compound & symmetry & system & theory & remark & volume per atom [Å³/atom] & experimental value \\
\hline
NbNi & Pm-3m & - & HSE06 & - & 14 & - \\
Ca3Fe2O5Br2 & I4/mmm & - & r2SCAN & - & 16 & - \\
AuPbZn2 & P4/mmm & - & PBEsol & - & 19 & - \\
ordered Sn0.375Si0.625C & P3m1 & at 1.5 GPa & rev-vdW-DF2 & - & 13 & - \\
F2SnSr3 & Cmcm & at 1 GPa & r2SCAN & - & 27 & - \\
dimorphite (As4S3) & - & at 1.5 GPa & rev-vdW-DF2 & - & 23 & As4S3 (Pnma) at ambient pressure: volume 26.08 Å³/atom (diffraction) \\
MgLa2FeO6 & C2/m & at 4 GPa & r2SCAN & doubtful: the cells may be in different spin or electronic states, so their differences needn't come from the stated change & 11 & - \\
Cu2Ge & P-62m & - & r2SCAN & - & 14 & - \\